Computed values

With rev-vdW-DF2, we obtain for LaIr2Ga2 (I4/mmm) a cell volume per atom of 19 Å³/atom.

With SCAN, we obtain for wurtzite InN (P63mc) (+2.25% biaxial strain in the (0001) plane) a cell volume per atom of 16 Å³/atom. In the lab, unstrained InN (P63mc) shows a volume of 15.39 Å³/atom (diffraction).

With DFT-r2SCAN, we obtain for Ba$_2$Ru$_2$O$_7$ (No. 227) a cell volume per atom of 14 Å³/atom.

Calculations on InGa$_2$BSb$_4$ (No. 160) with PET-OMat-S (machine-learned potential) yield a cell volume per atom of 29 Å³/atom.

With MACE-MPA-0+D3(BJ) (machine-learned potential), we obtain for Ca$_2$MoO$_5$ (No. 107) a cell volume per atom of 17 Å³/atom.

Calculations on Mg$_3$LiAg$_2$ (No. 123) with OFR2 yield a cell volume per atom of 18 Å³/atom.

With DFT-PBEsol, we obtain for LaCN$_2$Cl (No. 11) (biaxially strained by -2.4% in the (001) plane) a cell volume per atom of 15 Å³/atom. In the lab, unstrained LaCN2Cl (P21/m) shows a volume of 15.92 Å³/atom (diffraction).

Calculations on rhombohedral AgBiSe2 (R-3m) (at 6 GPa) with DFT-r2SCAN yield a cell volume per atom of 23 Å³/atom. When AgBiSe2 (R-3m) at ambient pressure is measured, the volume is 24.77 Å³/atom (diffraction).

With DFT-HSE06, we obtain for Sc$_5$SiTe$_4$ (No. 87) a cell volume per atom of 24 Å³/atom.

Calculations on Mg$_4$Au$_3$In (No. 166) with BLYP yield a cell volume per atom of 20 Å³/atom.

Calculations on Cs$_4$RbKP$_2$ (No. 189) with DFT-PBEsol yield a cell volume per atom of 41 Å³/atom.

Calculations on Ag$_4$Al (No. 166) with MACE-MPA-0 (machine-learned potential) yield a cell volume per atom of 18 Å³/atom.

With DFT-PBEsol, we obtain for Ti$_2$TaC (No. 194) (pressure: 20 GPa) a cell volume per atom of 13 Å³/atom.

With r²SCAN-L, we obtain for Ta$_4$Nb$_3$ (No. 191) a cell volume per atom of 19 Å³/atom.

With DFT-PBE, we obtain for NdCoB4 (Pbam) a cell volume per atom of 10 Å³/atom.

Calculations on Sc$_3$Y$_4$BN$_8$ (No. 156) with PET-OMAD-S (machine-learned potential) yield a cell volume per atom of 15 Å³/atom.

With DFT-PBEsol, we obtain for AgRu (No. 221) a cell volume per atom of 15 Å³/atom.

With EAM (force field), we obtain for CoCuAuNi2 (P4mm) (+1.6% biaxial strain in the (001) plane) a cell volume per atom of 13 Å³/atom.

With mBEEF, we obtain for epsilon-Fe2N-type tungsten semicarbide (biaxially strained by +2% in the (11-20) plane) a cell volume per atom of 12 Å³/atom.

Calculations on SnGe$_3$Pb$_6$ (No. 119) (biaxially strained by +1.5% in the (001) plane) with DFT-PBEsol yield a cell volume per atom of 35 Å³/atom.

With MS-PBEl, we obtain for B2 lanthanum monoantimonide a cell volume per atom of 31 Å³/atom. When LaSb (Fm-3m) is measured, the volume is 33.93 Å³/atom (diffraction).

With r²SCAN+D3(BJ), we obtain for C18H8N4O2 (C2/m) (at 1 GPa) a cell volume per atom of 9 Å³/atom. As measured, C18H8N4O2 (C2/m) at ambient pressure has a volume of 10.04 Å³/atom (296 K, diffraction).

With DFT-HSE06, we obtain for Au4Ga3Bi3 (P3m1) (-0.5% biaxial strain in the (0001) plane) a cell volume per atom of 23 Å³/atom.

With PET-MAD-S 1.6 (machine-learned potential), we obtain for wurtz-stannite AgCd$_2$GaS$_4$ a cell volume per atom of 23 Å³/atom. As measured, it has a volume of 23.30 Å³/atom (293 K, diffraction).